We ran DFT-PBE on Ta2Nb2C3Si (R3m) and found that its volume is 12.8 Å³ per atom.
We ran DFT-r2SCAN on orthorhombic Pt3Zn3SnSb (Pmm2, orthorhombic) and found that its density of states within about 0.2 eV of the Fermi energy is 0.265 states/eV per atom.
We ran PBE+D2 on α-TiNBr (Pmmn) (-4.5% uniaxial strain along [001]) and found that its calculated energy gap is 0.55 eV.
We ran MACE-MPA-0 (machine-learned potential) on In3O4I (P4/mmm) (remark: without LO-TO splitting) and found that its highest optical phonon frequency at Γ is 570 1/cm.
When hcp Co (P63/mmc, hexagonal) is calculated with CHGNet 0.3.0 (machine-learned potential), the compression modulus is 101 GPa. In experiments on it, the bulk modulus is 191.4 GPa (300 K).
When orthorhombic KLaZr2O6 (Pmm2, orthorhombic) (at 4 GPa) is calculated with DFT-r2SCAN, the calculated smallest direct gap is 3.965 eV.
We ran MACE-MPA-0 (machine-learned potential) on LiCa2BiO4 (P4/mmm) and found that its volume is 15.0 Å³ per atom.
We ran DFT-PBE on monoclinic Zr2As3PS12 (Pm, monoclinic) (remark: doubtful) and found that its mean electronic dielectric constant ε_∞ is 7.031 and its mean long-wavelength refractive index is 2.652.
We ran WC on isoferroplatinum (FePt3) (remark: not the ground state) and found that its density of states within about 0.2 eV of the Fermi energy is 1.082 states/eV per atom, its average v_F is 3.232 10⁵ m/s, its spin polarization P close to the Fermi level is -36.88 % and its maximum atom-resolved spin moment is 3.288 μB. When it is measured, the ordered moment is 3.3 μB (Cu3Au type, for Fe, 0 K, saturation moment).
We ran DFT-PBE on ZrTaC2 (P4/mmm) and found that its E_form is -0.79 eV/atom.
We ran HSE06@PBE on ferruccite (NaBF4) (Cmcm, orthorhombic) (-0.5% biaxial strain in the (100) plane) and found that its calculated energy gap is 10.38 eV.
When cubic Nb6InPb (Pm-3, cubic) is calculated with revPBE, the density of states within about 0.2 eV of the Fermi energy is 1.508 states/eV per atom.
When TiO2-II (+1.5% biaxial strain in the (010) plane) is calculated with GFN1-xTB (tight binding), the calculated smallest direct gap is 1.989 eV. When unstrained TiO2 (anatase, I41/amd) is measured, the smallest direct gap is 3.5 eV.
When cementite-type Co3C is calculated with DFT-r2SCAN, the E_form is 0.17 eV/atom. When it is measured, the formation enthalpy is 16.511 kJ/mol, or 0.042781 eV/atom (298 K).
When tetragonal ordered Sc0.5In0.5N (P4/mmm, tetragonal) (-0.5% uniaxial strain along [001]) is calculated with DFT-PBE, the calculated smallest direct gap is 1.114 eV.
We ran revTPSS on tetragonal ReMoO6 (P4/mmm, tetragonal) (at 7.5 GPa) and found that its density of states within about 0.2 eV of the Fermi energy is 0.156 states/eV per atom.
When tetragonal ordered Zn0.5Hg0.5I2 (P-4m2, tetragonal) (+1.2% biaxial strain in the (001) plane) is calculated with DFT (LDA), the calculated smallest direct gap is 1.279 eV.
When tetragonal LuSiGeTaO8 (I-4m2, tetragonal) is calculated with DFT-r2SCAN, the volume is 11.3 Å³ per atom.
When KO4Cl (F-43m) is calculated with PBE+D3(BJ), the volume is 17.7 Å³ per atom. When it is measured, the volume is 17.37 Å³/atom (diffraction).
When rhombohedral PbSi3C6 (R3m, rhombohedral) is calculated with DFT (LDA) (remark: doubtful: it includes the strain energy of another functional's geometry), the E_form is 1.01 eV/atom.
When rhombohedral ordered W0.5Mo0.5Zn6 (R-3m, rhombohedral) (-1.5% biaxial strain in the (0001) plane) is calculated with DFT-PBE, the magnetic moment is 0.03 μB per atom.
We ran SevenNet-0 (machine-learned potential) on CoNiSi4 (Fd-3m) and found that its volume is 13.1 Å³ per atom.
When SnHfO4 (P-421m) (-1.5% uniaxial strain along [110]) is calculated with DFT-PBEsol, the harmonic mean of the directional hole effective masses is 1.690 mₑ, the strain energy E_s is 3.359 meV per atom and the uniaxial stress (tension positive) is -5.534 GPa.
We ran DFT-PBEsol on HfGeSi2O8 (Pm) (+3% biaxial strain in the (010) plane) and found that its CBM effective mass is 0.54 mₑ.
When tetragonal Cr3P (I-42m, tetragonal) (-3% biaxial strain in the (110) plane) is calculated with DFT-PBE, the volume is 11.0 Å³ per atom.
We ran PBE+D3(BJ) on monoclinic ordered SnSe0.75S1.25 (Cm, monoclinic) (+2.25% biaxial strain in the (001) plane) and found that its maximum distance from Sn to its first-shell neighbors is 2.731 Å and its out-of-plane strain normal to (001) is -2.479 %.
When hexagonal MoReS2Te2 (P-6m2, hexagonal) is calculated with PBE+rVV10L, the density of states within about 0.2 eV of the Fermi energy is 0.365 states/eV per atom.
When orthorhombic AgGaSeS (I212121, orthorhombic) is calculated with vdW-DF-cx, the E_form is -0.49 eV/atom.
When monoclinic Er2Co3Ge5 (C2/c, monoclinic) is calculated with DFT-PBE, the volume is 16.1 Å³ per atom.
We ran DFT (LDA) on a 2D form of PbSnSe2Te (remark: doubtful: the average over energy may be far from the value at the Fermi level itself, and can even change the other way) and found that its density of states within about 0.2 eV of the Fermi energy is 0.459 states/eV per atom.
When hexagonal ordered Hf0.5Zr0.5N (P-6m2, hexagonal) (+3% biaxial strain in the (11-20) plane) is calculated with PET-MAD-S 1.6 (machine-learned potential), the volume is 12.3 Å³ per atom.
We ran MACE-MPA-0+D3(BJ) (machine-learned potential) on ScIn3N4 (Pm-3m) (-1.5% biaxial strain in the (001) plane) and found that its volume is 12.2 Å³ per atom.